NiFe (Fmmm), ε_[100] = +2%, uniaxial | EAM (force field) | atomic volume: 11.3 Å³ per atom [experiment: unstrained NiFe (P4/mmm): volume 11.49 Å³/atom (diffraction)]
YNbO$_{4}$ (P-4m2), P = 8 GPa | DFT-r2SCAN (remark: doubtful) | m$_{e}$*: 0.67 m₀